| Crystal | Symmetry | Case | Functional | Remark | Result | observed |
|---|---|---|---|---|---|---|
| Mo2Si | I4/mcm | shear strain of +5.4% between the [100] and [001] directions | r2SCAN+rVV10 | - | electronic DOS in a window of about ±0.2 eV centered on the Fermi energy 0.742 states/eV per atom | - |
| Na2CdGeTe2Se2 | C2 | - | BLYP+D3(BJ) | doubtful: it relaxed to a cell whose proportions differ from the given one's by over 8% | average volume per atom 26.8 A^3/atom | - |
| zinc-blende cadmium selenide | F-43m | (110) in-plane biaxial strain of -1% | HSE06 | - | calculated minimum direct band gap 1.494 eV; ΔE vs. the undeformed cell 1.581 meV/atom; mean biaxial stress (tension positive) -0.792 GPa | unstrained CdSe (sphalerite, F-43m): band gap 1.7 eV (300 K, direct) |
| white tin (tin) | - | -0.5% uniaxial deformation along [001] | GFN1-xTB (tight binding) | - | ΔE vs. the undeformed cell 0.692 meV/atom; uniaxial tensile stress (negative in compression) -1.564 GPa | - |
| Hf2MoRu | P4/mmm | - | SevenNet-l3i5 (machine-learned potential) | - | E_form -0.49 eV/atom | - |
| famatinite Cu3SbS4 | I-42m | (100) in-plane biaxial strain of +2.4% | WC | - | electronic DOS in a window of about ±0.2 eV centered on the Fermi energy 0.225 states/eV per atom | - |
| SnMoSe4 | Cm | - | LDA | - | average volume per atom 21.6 A^3/atom | - |
| calcium hexafluoroplumbate | Fm-3m | P = 4 GPa | SCAN+rVV10 | - | average volume per atom 18.8 A^3/atom | - |
| K2ThCu2S4 | C2/m | - | r²SCAN | - | calculated band gap Eg 1.30 eV | band gap 2.17 eV (optical measurement) |
| Pb2CaS3 | P-3m1 | - | TASK | doubtful | conduction-band effective mass 0.58 m_e | - |
| ZrTaC2 | R-3m | - | rev-vdW-DF2 | - | electronic DOS in a window of about ±0.2 eV centered on the Fermi energy 0.283 states/eV per atom; mean carrier speed at the Fermi energy 7.285 10⁵ m/s | - |
| L10 AuCu | P4/mmm | uniaxial [001] strain of -2.4%, laterally clamped | PBEsol | - | lowest ω_opt(Γ) (< 0 if imaginary) 157.3 cm-1 | - |
| Na2SnSTe2 | P3m1 | - | r²SCAN | - | E_form -0.65 eV/atom | - |
| NaCuHgGeSSe3 | P1 | constrained to the NaCuHgSnSSe3 lattice | SevenNet-0 (machine-learned potential) | - | lowest ω_opt(Γ) (< 0 if imaginary) 23.94 cm-1 | - |
| Cs3F2Br | P-3m1 | - | r²SCAN | - | average volume per atom 32.9 A^3/atom | - |
| In4NPSbAs | I-4 | - | SG4 | - | average volume per atom 24.8 A^3/atom | - |
| Rh5Cu | P4/mmm | P = 16 GPa | PBEsol | without LO-TO splitting | top zone-centre optical mode 293 cm-1 | - |
| Ca3SSe2 | Immm | - | PBEsol+D3 | - | average volume per atom 23.9 A^3/atom | - |
| ZrNBr | Pmmn | - | r2SCAN+D3(BJ) | - | ρ 4.770 g/cm3; mean distance to the closest neighbouring atom 2.346 Å; a 3.611 Å; lattice parameter b 4.104 Å; unit-cell parameter c 8.699 Å; mean distance d_avg of the 4 nearest atoms from the Zr site 2.144 Å | a = 4.116, b = 3.581, c = 8.701 Å (on the paper's own axes) |
| Mg6NbV2Pb3 | C2/m | - | r²SCAN | - | ρ 6.453 g/cm3; mean distance to the closest neighbouring atom 3.047 Å; a 10.68 Å; lattice parameter b 6.171 Å; unit-cell parameter c 7.512 Å; conventional unit-cell parameter β 90.63 ° | - |
| Rb2Cs2Zn4As3P | Cm | - | PBEsol | - | E_form -0.41 eV/atom | - |
| InGa2BPN3 | Cm | - | r²SCAN | - | ρ 5.553 g/cm3; mean distance to the closest neighbouring atom 1.859 Å; a 10.79 Å; lattice parameter b 3.299 Å; unit-cell parameter c 5.782 Å; conventional unit-cell parameter β 100.9 ° | - |
| BiRhI6 | C2 | uniaxial [100] strain of -2.25%, laterally clamped | r2SCAN+D3(BJ) | without LO-TO splitting | top zone-centre optical mode 201 cm-1 | - |
| MgYIr2In2 | P-3m1 | - | revTPSS | - | average volume per atom 19.2 A^3/atom | - |
| Al3NAs2 | I-4m2 | (001) in-plane biaxial strain of +4.5% | PET-MAD-S 1.6+D3(BJ) (machine-learned potential) | - | average volume per atom 18.3 A^3/atom | - |
| titania-II | Pbcn | (001) in-plane biaxial strain of -0.5% | MACE-MPA-0 (machine-learned potential) | - | ΔE vs. the undeformed cell 0.503 meV/atom; mean biaxial stress (tension positive) -1.538 GPa | - |
| Zr2AlC | R-3m | - | r²SCAN | - | electronic DOS in a window of about ±0.2 eV centered on the Fermi energy 0.301 states/eV per atom; mean carrier speed at the Fermi energy 5.282 10⁵ m/s | - |
| MgNi2Si2 | I4/mmm | - | PBEsol | - | bulk elastic modulus 132 GPa | - |
| Sr2TiRuO6 | Fm-3m | - | PBEsol | - | electronic DOS in a window of about ±0.4 eV centered on the Fermi energy 0.306 states/eV per atom; degree of spin polarisation around EF -31.04 %; Voigt–Reuss–Hill shear modulus 101.1 GPa; Young's modulus (Voigt–Reuss–Hill average) 257.6 GPa; highest phonon frequency at q = 0 for the cell used in the calculation 812.6 cm-1; max. atomic spin moment ms 1.116 μB | - |
| Ba2ZrTiN4 | P4mm | -1.2% biaxial strain in the (001) plane | LAK | - | average volume per atom 17.5 A^3/atom | - |
| K4Cu3Ag | Pmm2 | - | AM05 | - | E_form 0.42 eV/atom | - |
| Nb2Mn | I4/mmm | - | PBEsol | - | lowest ω_opt(Γ) (< 0 if imaginary) 174.1 cm-1 | - |